Calculated properties

| crystal | space group | case | theory | remark | result | lab value |
|---|---|---|---|---|---|---|
| tetragonal Co2Mg2Y | I4/mmm, no. 139 | - | AM05 | - | heat of formation 0.11 eV/atom | - |
| rhombohedral Ba3O6Se | R-3, no. 148 | - | PET-OMat-S+D3(BJ) (machine-learned potential) | - | lowest ω_opt(Γ) (< 0 if imaginary) 68.84 cm⁻¹; mean κ_lat (T = 300 K) 0.967 W/m·K; phonon thermal conductivity perpendicular to the c-axis at 300 K 0.989 W/m·K; phonon thermal conductivity along the c-axis at 300 K 0.925 W/m·K; orientation-averaged phonon thermal conductivity at 300 K for isotopically pure material 0.971 W/m·K | - |
| Nb2WMo | P4mm | - | HSE06 | - | density of states within about 0.2 eV of the Fermi energy 0.517 states/eV per atom; mean magnitude of the group velocity on the Fermi surface 8.118 10⁵ m/s | - |
| zinc-blende AlN | - | -2% uniaxial strain along [110] | PBEsol | - | strain energy per atom 4.284 meV atom⁻¹; σ (uniaxial, tension positive) -6.577 GPa | - |
| hexagonal CdN2W | P63mc, no. 186 | - | HSE06 | - | computed band-gap energy 0.00 eV | - |
| tetragonal CsO2RbZn | I4mm, no. 107 | - | N12 | - | lowest ω_opt(Γ) (< 0 if imaginary) 54.52 cm⁻¹ | - |
| CdAsP | C2 | - | PBEsol | - | computed band-gap energy 0.55 eV | - |
| orthorhombic Al2PtRu2Ti | Cmmm, no. 65 | - | HSE06 | - | lowest ω_opt(Γ) (< 0 if imaginary) 123.1 cm⁻¹ | - |
| B2 CoFe | Pm-3m, no. 221 | -2% biaxial strain in the (111) plane | mTASK | - | net magnetization 2.46 μB/atom | unstrained Fe0.5Co0.5 (Pm-3m): saturation moment per atom = 2.42 μB (magnetization) |
| cubic Ca3Cl3Sb | Pm-3m, no. 221 | - | evGW0@PBEsol | - | computed band-gap energy 3.96 eV | - |
| V2Se5 | C2/c | - | HSE06 | doubtful | heat of formation -0.78 eV/atom | - |
| γ′-GaSe | R-3m, no. 166 | -4.5% biaxial strain in the (0001) plane | HSE06+D3 | - | computed minimum vertical band gap 2.988 eV; strain energy per atom 41.51 meV atom⁻¹; mean biaxial stress (tension positive) -6.338 GPa | unstrained GaSe (P-6m2): smallest direct gap = 2.13 eV (10 K, quoted from Cingolani 1988) |
| cubic AlBaMgZn | F-43m, no. 216 | at 1.5 GPa | r2SCAN | - | lowest ω_opt(Γ) (< 0 if imaginary) 91.66 cm⁻¹ | - |
| rhombohedral MgSe5Zn4 | R-3m, no. 166 | - | PBEsol | - | density of states within about 0.2 eV of the Fermi energy 0.275 states/eV per atom | - |
| rhombohedral Li4MgN2 | R-3m, no. 166 | - | HSE06 | - | computed minimum vertical band gap 1.146 eV | - |
| Zr2TaC3 | P-3m1 | - | WC | - | computed band-gap energy 0.00 eV | - |
| monoclinic O4PdSe | C2/c, no. 15 | +3.6% uniaxial strain along [100], other dimensions held | PBEsol | - | strain energy per atom 3.596 meV atom⁻¹; σ (uniaxial, tension positive) 2.024 GPa | - |
| La2YCl3 | C2/m | - | LDA | doubtful: it includes the strain energy of another functional's geometry | mixing energy relative to YCl and LaCl in the R-3m structure -30.51 meV atom⁻¹ | - |
| cubic CaCuPtSr | F-43m, no. 216 | - | HISS+SOC | - | V/N 24.1 A^3/atom | - |
| orthorhombic Au2BaSe4Si | I222, no. 23 | - | PBEsol | doubtful | average high-frequency dielectric constant 8.334; mean κ_lat (T = 300 K) 0.731 W/m·K; orientation-averaged phonon thermal conductivity at 300 K for isotopically pure material 0.735 W/m·K; polarization-averaged long-wavelength refractive index 2.887 | - |
| monoclinic SSe2TeZr2 | Pm, no. 6 | +2.4% uniaxial strain along [001] | r2SCAN+D3(BJ) | - | strain energy per atom 4.705 meV atom⁻¹; σ (uniaxial, tension positive) 2.348 GPa | - |
| trigonal Cd3S2Te4Zn3 | P3m1, no. 156 | - | MACE-MPA-0 (machine-learned potential) | without LO-TO splitting | top zone-centre optical mode 266 cm⁻¹ | - |
| tetragonal Bi2Ca2SSr2 | I4/mmm, no. 139 | - | GW (G₀W₀@HSE06) | - | computed minimum vertical band gap 1.415 eV | - |
| tetragonal Al2FePd | P4/mmm, no. 123 | - | HSE06 | - | V/N 12.6 A^3/atom | - |
| rhombohedral Ba4CaSe5 | R-3m, no. 166 | - | HSE06 | - | lowest ω_opt(Γ) (< 0 if imaginary) 40.33 cm⁻¹ | - |
| rhombohedral PbSe2Sr | R-3m, no. 166 | on the lattice of CaPbSe2 | PBEsol | - | computed band-gap energy 1.33 eV | - |
| hexagonal LiO | P63/mmc, no. 194 | - | r2SCAN | - | heat of formation -1.53 eV/atom | formation enthalpy = -636 kJ/mol for Li2O2 (298 K) |
| hexagonal Mo2Se2Te4W | P-6m2, no. 187 | -3% biaxial strain in the (0001) plane | r2SCAN+rVV10 | - | V/N 23.5 A^3/atom | - |
| orthorhombic AsGaIn4Sb4 | Imm2, no. 44 | +2.4% biaxial strain in the (001) plane | HSE06 | - | computed band-gap energy 0.00 eV | - |
| orthorhombic Al3CuPtRu | Pmm2, no. 25 | - | HSE06 | - | heat of formation -0.27 eV/atom | - |
| Ba3CaSi8 | R32 | - | MACE-MPA-0 (machine-learned potential) | - | transverse acoustic velocity vT in polycrystalline form 2.346 km s⁻¹; θD^el 270.4 K | - |
| triclinic C3Ge4Si3Sn2 | P1, no. 1 | - | r2SCAN | - | density 4.957 g/cm3; avg. NN distance rNN 2.154 Å; lattice parameter a 6.382 Å; lattice parameter b 6.390 Å; c-axis lattice parameter 6.493 Å; average Ge nearest-neighbor distance 2.069 Å | - |